DFT results

BiRuFe2O6 [R3] / PBE+U / net magnetization 0.10 μ_B/atom
lead zirconium titanium oxide (Pb3ZrTi2O9) [Pm] / LDA (remark: doubtful: it includes the strain energy of another functional's geometry) / formation energy -2.62 eV atom⁻¹
Li4Cu2GeSb [P-4m2], +1.2% biaxial strain in the (100) plane / PBE / volume 14.8 Å³/atom
AuAg7InSn [Pm] / r2SCAN / minimum distance from In to its nearest neighbors 2.983 Å / distance from indium to the furthest atom in its first coordination sphere 3.146 Å
SnSi7C8 [R3m], -0.5% uniaxial strain along [0001] / PBE / theoretical electronic band gap 0.25 eV
titanium zirconium oxide (TiZrO4) [P4/nbm] / MACE-MPA-0 (machine-learned potential) / formation energy -3.31 eV atom⁻¹; vs lab value: TiZrO4 (orthorhombic alpha-PbO2 type, disordered, Pbcn): formation enthalpy -2015 kJ/mol (powder, 298 K, oxide-melt solution calorimetry with tabulated oxide enthalpies)
CsCl-type IrAl / r²SCAN+rVV10 / volume 13.4 Å³/atom
silver mercury germanide (Ag2HgGe) [F-43m] / PBEsol / DOS within ~0.2 eV of EF 0.422 states/eV per atom / avg. Fermi velocity vF 8.567 10⁵ m/s
HfTi2SiO8 [Pm] / rSCAN / theoretical electronic band gap 2.21 eV
yttrium scandium gallium nitride (YSc4GaN6) [P4mm] / PBEsol / formation energy -1.66 eV atom⁻¹
BiSBr, two-dimensional (2D) nanosheet / LDA / E_vac − E_CBM 5.22 eV
3C-SiC, -2% biaxial strain in the (111) plane / rSCAN / volume 10.0 Å³/atom; vs lab value: unstrained SiC (F-43m): volume 10.35 Å³/atom (diffraction)
SnSSe, two-dimensional (2D) nanosheet, +3% biaxial strain in its plane / PBE / theoretical electronic band gap 1.04 eV
copper indium tungsten oxide (CuInW2O8) [P2], -2% uniaxial strain along [001] / PBEsol / distance from copper to the furthest atom in its first coordination sphere 2.392 Å
intermetallic NbTa [Pm-3m] / SCAN / DOS within ~0.2 eV of EF 1.371 states/eV per atom / avg. Fermi velocity vF 5.875 10⁵ m/s
CaIn [Pm-3m] / PBE+SOC / DOS within ~0.2 eV of EF 0.492 states/eV per atom / avg. Fermi velocity vF 8.629 10⁵ m/s
HfNiGe [F-43m], +2% biaxial strain in the (001) plane / GW (G₀W₀@PBE) / theoretical Eg (direct) 1.861 eV
hafnium tungsten molybdenum nitride (HfWMo2N4) [P2/m], +1.5% shear strain between [010] and [100] / PBE / DOS within ~0.2 eV of EF 0.452 states/eV per atom / energy relative to the unstrained structure 1.079 meV/atom / shear stress 2.164 GPa
WTeSe, two-dimensional (2D) nanosheet / PBE / ionization potential 4.81 eV
zirconium hafnium oxide (ZrHfO4) [P-4m2] / PBE (remark: doubtful: it includes the strain energy of another functional's geometry) / formation energy -3.40 eV atom⁻¹
intermetallic SrZrAg2Pb2 [P-62m], at 2 GPa / MACE-MPA-0+D3(BJ) (machine-learned potential) / volume 23.5 Å³/atom
HfTaNbZrO8 [Cmm2] / PET-OMat-S (machine-learned potential) / bulk modulus 203 GPa
Sc2O3 [R-3c] / PBEsol (remark: without LO-TO splitting) / top zone-centre optical mode 638 cm⁻¹; vs lab value: Sc2O3 (Ia-3): highest zone-centre phonon 669 cm⁻¹ (powder, Raman)
scandium titanium bismuth oxide (Sc2TiBiO6) [R3], +0.8% biaxial strain in the (11-20) plane / MACE-MPA-0 (machine-learned potential) / volume 12.8 Å³/atom
In2TeP [Imma] / PBE / formation energy -0.04 eV atom⁻¹
ZnSnPAs [I212121] / r²SCANh / theoretical Eg (direct) 1.258 eV
rock-salt ScBi [Fm-3m] / PBE (remark: without LO-TO splitting) / top zone-centre optical mode 181 cm⁻¹
BiSbTe3 [R3m] / r²SCAN+D4 / volume 34.2 Å³/atom
Mo3P [I-42m], +0.5% biaxial strain in the (001) plane / PBE / lattice constant a 9.883 Å / c-axis lattice parameter 4.822 Å / density 8.992 g/cm3 / mean nearest-neighbour (NN) spacing 2.478 Å / minimum distance from Mo to its nearest neighbors 2.448 Å / distance from molybdenum to the furthest atom in its first coordination sphere 3.210 Å; vs lab value: unstrained Mo3P (I-42m): density 9.087 g/cm³ (X-ray); unstrained Mo3P (α-V3S type, I-42m): a = 9.794, c = 4.827 Å
WPt [Pmma], -3% biaxial strain in the (100) plane, other dimensions held / r2SCAN / DOS within ~0.2 eV of EF 0.548 states/eV per atom / avg. Fermi velocity vF 4.631 10⁵ m/s / energy relative to the unstrained structure 73.07 meV/atom / half-trace of the in-plane stress tensor (compression negative) -27.82 GPa
vanadium silicide (VSi) [Fm-3m] / PBEsol / D(EF) 0.985 states/eV per atom / avg. Fermi velocity vF 3.654 10⁵ m/s / elastic modulus C11 340.0 GPa / elastic modulus C12 55.09 GPa / elastic modulus C44 -5.99 GPa
barium mercury oxide (BaHgO2) [R-3m], +2.4% uniaxial strain along [1-100] / PBE / theoretical Eg (direct) 2.789 eV